Computed values

Q: What does PET-OMAD-S (machine-learned potential) give for Ag2 Au4 Ba1 Sr1 Zn4 [C2/m, no. 12] (under 1.5 GPa)?
A: The volume is 20.2 Å³ per atom.

Task: estimate the AM05 result for Ca3 Se4 Sn1 [P4/mmm, no. 123] (under 1 GPa).
Answer: volume 25.5 Å³ per atom

Q: What does OFR2 give for Ta2Ru2RhCo3 [C2/m]?
A: The volume is 13.1 Å³ per atom.

Q: What does HSE06 give for Ga2PN [P4/mmm] (-2.4% biaxial strain in the (001) plane)?
A: The volume is 12.8 Å³ per atom.

Q: What does r²SCAN+D3(BJ)-ATM give for ZrTiMoPd [F-43m]?
A: The volume is 16.7 Å³ per atom.

Q: What does vdW-DF2 give for Ca1 O8 Zn7 [P3m1, no. 156]?
A: The volume is 13.6 Å³ per atom.

Task: estimate the LDA result for Sc4Ga2N [I4/mmm].
Answer: volume 17.5 Å³ per atom

Task: estimate the PBEsol result for B1 Co2 Sc1 Si1 [Fmm2, no. 42].
Answer: volume 11.4 Å³ per atom

Q: What does PET-MAD-S 1.6 (machine-learned potential) give for C1 Si3 [C2/m, no. 12]?
A: The volume is 14.8 Å³ per atom.

Q: What does HSE06 give for Au2 S4 Si1 Zn1 [Pmn2₁, no. 31]?
A: The volume is 21.9 Å³ per atom.

Task: estimate the PET-OMAD-S+D3(BJ) (machine-learned potential) result for cinnabar (HgS) [P3221] (-0.75% uniaxial strain along [0001]).
Answer: volume 21.5 Å³ per atom
When unstrained HgS (P3221) is measured, the volume is 23.55 Å³/atom (diffraction).

Task: estimate the r²SCAN result for Ta2WReP4 [P-6m2].
Answer: volume 14.9 Å³ per atom